rigid-ion Morse (force field) gives MgCo3O4 in P3m1, #156 a volume per atom of 12 Å3/atom.
PBE+D3(BJ) gives TiReS3Se in P3m1, #156 a volume per atom of 18 Å3/atom.
PBE predicts that MoRu3 in P3m1 (+1% uniaxial strain along [0001]) has a volume per atom of 14 Å3/atom.
PBE predicts that AlZn in P-6m2, #187 has a volume per atom of 16 Å3/atom.
SevenNet-l3i5+D3(BJ) (machine-learned potential) predicts that Cu2In2Se3S in C2, #5 (+0.8% uniaxial strain along [010]) has a volume per atom of 24 Å3/atom.
vdW-DF-cx predicts that β-GaN has a volume per atom of 11 Å3/atom. In experiments on GaN (P63mc), the volume is 11.52 Å³/atom (diffraction).
LDA gives Al4Se3S in Cm, #8 a volume per atom of 23 Å3/atom.
PBE predicts that Ti2YScO6 in P3m1, #156 (at 4.5 GPa) has a volume per atom of 11 Å3/atom.
MACE-MPA-0+D3(BJ) (machine-learned potential) gives La2Si2O7 in Fd-3m, #227 (-1.6% uniaxial strain along [001]) a volume per atom of 11 Å3/atom. Experimentally, unstrained La2Si2O7 (P-1) has a volume of 13.17 Å³/atom (diffraction).
MS2 predicts that MoTaW2 in P4/mmm, #123 has a volume per atom of 16 Å3/atom.
SevenNet-0 (machine-learned potential) gives Sr2HfRuO6 in P4/mcc, #124 a volume per atom of 13 Å3/atom.
PBE gives TaNbN2 in Pmma, #51 (+1% uniaxial strain along [010]) a volume per atom of 11 Å3/atom.
PET-OMat-S (machine-learned potential) predicts that SrAl2ZrO6 in R32, #155 (at 4.5 GPa) has a volume per atom of 10 Å3/atom.
PET-OMAD-S (machine-learned potential) gives LiCuB2C2 in Imm2, #44 (-0.8% uniaxial strain along [001]) a volume per atom of 8 Å3/atom.
PBE predicts that Ge2Si in Imm2 has a volume per atom of 23 Å3/atom.
SevenNet-0 (machine-learned potential) predicts that InAg3O2 in R-3m, #166 (remark: doubtful: it relaxed to a cell whose proportions differ from the given one's by over 8%) has a volume per atom of 18 Å3/atom.
GFN1-xTB (tight binding) gives WS2 in P63/mmc, #194 (+1% biaxial strain in the (0001) plane) a volume per atom of 17 Å3/atom. In the lab, unstrained WS2 (P63/mmc) shows a volume of 17.68 Å³/atom (diffraction).
PBE predicts that SiGe3 in R3m has a volume per atom of 23 Å3/atom.
PBEsol gives SnGe2Te3 in P1, #1 (P1 order with 50% unlike pairs) a volume per atom of 28 Å3/atom.
MACE-MPA-0+D3(BJ) (machine-learned potential) gives Ga2TeSe in P-3m1 (-2% biaxial strain in the (0001) plane) a volume per atom of 26 Å3/atom.
PBEsol+D4 gives InGa2As3 in P3m1, #156 a volume per atom of 24 Å3/atom.
LDA gives matlockite-type BaFCl in P4/nmm, #129 (at 2 GPa) a volume per atom of 21 Å3/atom. Experiment gives BaFCl (P4/nmm) at ambient pressure a volume of 23.56 Å³/atom (diffraction).
PBE predicts that DyNi2Ga3 in P6/mmm has a volume per atom of 16 Å3/atom.
optB88-vdW predicts that cubic BaTiO3 in Pm-3m has a volume per atom of 13 Å3/atom. Experiment gives it a volume of 13.61 Å³/atom (diffraction).
r2SCAN gives ZnCd2Hg3S3Te3 in Cm, #8 (-1% biaxial strain in the (001) plane) a volume per atom of 29 Å3/atom.
MACE-MPA-0 (machine-learned potential) predicts that TaWCo4 in F-43m has a volume per atom of 12 Å3/atom.
r2SCAN+D3(BJ) predicts that NbVReWS8 in Pmm2, #25 has a volume per atom of 18 Å3/atom.
LDA gives Ni4B3 in C2/c a volume per atom of 8 Å3/atom. Experiment gives it a volume of 8.52 Å³/atom (diffraction).
WC predicts that half-Heusler ScAuSn in F-43m, #216 has a volume per atom of 22 Å3/atom. Experimentally, it has a volume of 22.04 Å³/atom (diffraction).
PBE predicts that orthorhombic BiFeO3 has a volume per atom of 12 Å3/atom. As measured, BiFeO3 (R3c) has a volume of 12.40 Å³/atom (10 K, diffraction).
PBEsol predicts that Sn2GeSi in P-4m2, #115 (+0.5% biaxial strain in the (001) plane) has a volume per atom of 28 Å3/atom.
MACE-MPA-0 (machine-learned potential) predicts that ZrGe2 in Cmcm (+1.2% uniaxial strain along [100]) has a volume per atom of 18 Å3/atom. In experiments on unstrained ZrGe2 (Cmcm), the volume is 17.78 Å³/atom (diffraction).